Calculated properties

At the DFT (PBEsol) level, monoclinic HfZr3Si4C8 (space group Cm, #8) shows a density of 5.416 g/cm³, a mean distance to the nearest neighbour of 1.955 Å, a lattice constant a of 21.68 Å, a lattice constant b of 3.295 Å, a lattice constant c of 5.802 Å and a β of the conventional cell of 102.1 °. According to DFT (PBEsol), Zr2CN (space group P4/mmm) has a density of 7.061 g/cm³, a mean distance to the nearest neighbour of 2.303 Å, a mean distance from N to its 6 nearest neighbours of 2.306 Å and a mean distance from C to its 6 nearest neighbours of 2.306 Å. According to DFT (PBE), trigonal Cu6Br5Cl (space group P31m, #157) has a density of 4.942 g/cm³, a mean distance to the nearest neighbour of 2.421 Å, a lattice constant a of 6.931 Å, a lattice constant c of 6.592 Å, a mean distance from Cl to its 4 nearest neighbours of 2.357 Å and a mean distance from Br to its 4 nearest neighbours of 2.479 Å. According to DFT (PBE), Sr2HfZrO6 (space group R3m) has a density of 6.239 g/cm³, a lattice constant a of 5.873 Å and a lattice constant c of 14.46 Å. According to DFT (PBE), HfZrSO3 (space group Amm2) has a density of 6.504 g/cm³, a mean distance to the nearest neighbour of 2.186 Å, a lattice constant a of 3.352 Å, a lattice constant b of 6.782 Å, a lattice constant c of 7.856 Å and a mean distance from O to its 3 nearest neighbours of 2.123 Å. At the DFT (PBEsol) level, HfZrTi3MoN6 (space group Cm) shows a density of 8.044 g/cm³, a mean distance to the nearest neighbour of 2.111 Å, a lattice constant a of 13.44 Å, a lattice constant b of 3.053 Å, a lattice constant c of 6.139 Å and a β of the conventional cell of 103.4 °. According to r2SCAN meta-GGA, monoclinic InGaAl4P4As2 (space group C2, #5) has a density of 3.553 g/cm³, a mean distance to the nearest neighbour of 2.406 Å, a lattice constant a of 5.616 Å, a lattice constant b of 16.78 Å, a lattice constant c of 5.616 Å and a β of the conventional cell of 90.11 °. According to DFT (PBE), ScAl3Ga4S12 (space group R3) has a density of 3.518 g/cm³, a mean distance to the nearest neighbour of 2.404 Å, a lattice constant a of 6.194 Å, a lattice constant c of 33.65 Å, a mean distance from Sc to its 6 nearest neighbours of 2.555 Å and a mean distance from Al to its 6 nearest neighbours of 2.436 Å. Measurements on LaGa6 (P4/nbm) find a = 6.094, c = 7.692 Å (Ga6Pu type). At the DFT (PBEsol) level, LaGa6 (space group P4/nbm) shows a density of 6.763 g/cm³, a mean distance to the nearest neighbour of 2.581 Å, a lattice constant a of 5.971 Å, a lattice constant c of 7.676 Å and a mean distance from Ga to its 5 nearest neighbours of 2.697 Å. At the r2SCAN meta-GGA level, tetragonal Bi2Cl5F (space group I4/mmm, #139) shows a density of 3.545 g/cm³, a mean distance to the nearest neighbour of 2.540 Å, a lattice constant a of 7.624 Å, a lattice constant c of 9.898 Å, a mean distance from F to its 2 nearest neighbours of 2.281 Å and a mean distance from Cl to its 2 nearest neighbours of 2.696 Å. According to r2SCAN meta-GGA, orthorhombic LaThW2B8 (space group Amm2, #38) has a density of 9.957 g/cm³, a mean distance to the nearest neighbour of 2.060 Å, a lattice constant a of 3.747 Å, a lattice constant b of 7.557 Å, a lattice constant c of 9.718 Å and a mean distance from Th to its 18 nearest neighbours of 2.923 Å. At the DFT (PBE) level, tetragonal Cs3KLi2La2Cl12 (space group P-4m2, #115) shows a density of 3.051 g/cm³, a mean distance to the nearest neighbour of 2.867 Å, a lattice constant a of 7.632 Å, a lattice constant c of 10.79 Å, a mean distance from Cs to its 12 nearest neighbours of 3.826 Å and a mean distance from K to its 12 nearest neighbours of 3.787 Å. According to DFT (PBE), monoclinic In4GaAlAs5P (space group Cm, #8) has a density of 4.928 g/cm³, a mean distance to the nearest neighbour of 2.561 Å, a lattice constant a of 18.52 Å, a lattice constant b of 4.238 Å, a lattice constant c of 8.483 Å and a β of the conventional cell of 103.2 °. At the DFT (PBE) level, monoclinic Tl2ZnICl3 (space group P2_1, #4) shows a density of 4.764 g/cm³, a mean distance to the nearest neighbour of 2.600 Å, a lattice constant a of 7.214 Å, a lattice constant b of 7.928 Å, a lattice constant c of 9.235 Å and a β of the conventional cell of 111.0 °. Experiment gives MgTi2O4 (spinel, Fd-3m) a density of 4.05 g/cm³ (pycnometry). According to DFT (PBE), orthorhombic MgTi2O4 (space group Cmcm, #63) has a density of 4.373 g/cm³, a mean distance to the nearest neighbour of 2.041 Å, a lattice constant a of 2.899 Å, a lattice constant b of 9.627 Å, a lattice constant c of 10.02 Å and a mean distance from Mg to its 6 nearest neighbours of 2.173 Å. At the DFT (PBEsol) level, monoclinic Mg2Cd2Se3S (space group Cm, #8) shows a density of 4.292 g/cm³, a mean distance to the nearest neighbour of 2.531 Å, a lattice constant a of 15.46 Å, a lattice constant b of 4.218 Å, a lattice constant c of 7.300 Å and a β of the conventional cell of 118.1 °. According to DFT (PBE), monoclinic V2CoNiSi8 (space group C2/m, #12) has a density of 4.358 g/cm³, a mean distance to the nearest neighbour of 2.336 Å, a lattice constant a of 14.88 Å, a lattice constant b of 3.641 Å, a lattice constant c of 6.312 Å and a β of the conventional cell of 98.13 °. According to DFT (PBEsol), monoclinic Ba2SrCa3Hg4 (space group Pm, #6) has a density of 6.230 g/cm³, a mean distance to the nearest neighbour of 3.260 Å, a lattice constant a of 8.642 Å, a lattice constant b of 4.351 Å, a lattice constant c of 9.109 Å and a β of the conventional cell of 90.94 °. At the DFT (PBE) level, monoclinic LaY2LuO6 (space group Cm, #8) shows a density of 6.841 g/cm³, a mean distance to the nearest neighbour of 2.254 Å, a lattice constant a of 13.44 Å, a lattice constant b of 3.631 Å, a lattice constant c of 6.590 Å and a β of the conventional cell of 117.4 °. At the DFT (PBEsol) level, orthorhombic CuAlSnO4 (space group Imma, #74) shows a density of 5.838 g/cm³, a mean distance to the nearest neighbour of 1.965 Å, a lattice constant a of 5.800 Å, a lattice constant b of 5.970 Å, a lattice constant c of 8.977 Å and a mean distance from Al to its 6 nearest neighbours of 1.952 Å. At the DFT (PBE) level, monoclinic Cd2HgZn2Se5 (space group Cm, #8) shows a density of 5.777 g/cm³, a mean distance to the nearest neighbour of 2.567 Å, a lattice constant a of 14.09 Å, a lattice constant b of 4.244 Å, a lattice constant c of 10.46 Å and a β of the conventional cell of 119.1 °. According to PBE+D3(BJ), monoclinic SbGaSe2S (space group Pm, #6) has a density of 5.184 g/cm³, a mean distance to the nearest neighbour of 2.500 Å, a lattice constant a of 6.521 Å, a lattice constant b of 3.775 Å, a lattice constant c of 10.23 Å and a β of the conventional cell of 104.0 °. At the DFT (PBE) level, tetragonal Y2ScAlN4 (space group I4/mmm, #139) shows a density of 4.982 g/cm³, a mean distance to the nearest neighbour of 2.277 Å, a lattice constant a of 4.698 Å, a lattice constant c of 9.236 Å, a mean distance from Sc to its 6 nearest neighbours of 2.369 Å and a mean distance from Al to its 6 nearest neighbours of 2.302 Å. At the DFT-LDA level, monoclinic Sc8AlInN10 (space group P2/m, #10) shows a density of 4.934 g/cm³, a mean distance to the nearest neighbour of 2.184 Å, a lattice constant a of 5.432 Å, a lattice constant b of 3.135 Å, a lattice constant c of 12.80 Å and a β of the conventional cell of 98.00 °. According to DFT (PBEsol), tetragonal CsRbSnI4Br2 (space group I-4m2, #119) has a density of 4.638 g/cm³, a mean distance to the nearest neighbour of 3.032 Å, a lattice constant a of 8.066 Å, a lattice constant c of 11.06 Å, a mean distance from I to its nearest neighbour of 2.856 Å and a mean distance from Br to its nearest neighbour of 2.639 Å. In experiments on InTe (tetragonal, I4/mcm), the density is 6.29 g/cm³. According to DFT (PBE), orthorhombic InTe (space group Pnnm, #58) has a density of 5.984 g/cm³, a mean distance to the nearest neighbour of 2.895 Å, a lattice constant a of 5.059 Å, a lattice constant b of 11.81 Å, a lattice constant c of 4.503 Å and a mean distance from Te to its 3 nearest neighbours of 2.924 Å. According to DFT (PBEsol), monoclinic ordered In0.6Al0.4N (space group Cm, #8) has a density of 5.864 g/cm³, a mean distance to the nearest neighbour of 1.968 Å, a lattice constant a of 11.17 Å, a lattice constant b of 3.333 Å, a lattice constant c of 8.213 Å and a β of the conventional cell of 119.8 °. In the lab, CuSbS2 (Pnma) shows a density of 4.95 g/cm³ (chalcostibite, natural mineral) and a = 6.016, b = 3.797, c = 14.499 Å (powder XRD, on the paper's own axes). At the DFT (PBEsol) level, orthorhombic CuSbS2 (space group Pnma, #62) shows a density of 5.178 g/cm³, a mean distance to the nearest neighbour of 2.318 Å, a lattice constant a of 6.012 Å, a lattice constant b of 3.764 Å, a lattice constant c of 14.14 Å and a mean distance from Sb to its 3 nearest neighbours of 2.552 Å. According to DFT (PBEsol), monoclinic Zr2SnGeO8 (space group P2/m, #10) has a density of 5.870 g/cm³, a mean distance to the nearest neighbour of 2.000 Å, a lattice constant a of 4.740 Å, a lattice constant b of 3.149 Å, a lattice constant c of 9.511 Å and a β of the conventional cell of 91.07 °. According to DFT (PBE), orthorhombic ordered In0.75Al0.25Sb (space group Pmm2, #25) has a density of 5.121 g/cm³, a mean distance to the nearest neighbour of 2.786 Å, a lattice constant a of 4.615 Å, a lattice constant b of 9.236 Å, a lattice constant c of 6.531 Å and a mean distance from Sb to its 4 nearest neighbours of 2.829 Å. According to r2SCAN meta-GGA, cubic CaTe2 (space group Pa-3, #205) has a density of 4.500 g/cm³, a mean distance to the nearest neighbour of 2.917 Å, a lattice constant a of 7.582 Å and a mean distance from Ca to its 6 nearest neighbours of 3.197 Å. In the lab, PbMoO4 (I41/a) shows a density of 6950 kg/m³, or 6.95 g/cm³ (scheelite, 298 K) and a = 5.434, c = 12.107 Å (diffraction). According to DFT (PBEsol), wulfenite (PbMoO4) (space group I41/a) has a density of 6.917 g/cm³, a mean distance to the nearest neighbour of 1.915 Å, a lattice constant a of 5.429 Å, a lattice constant c of 11.96 Å and a mean distance from Mo to its 4 nearest neighbours of 1.780 Å.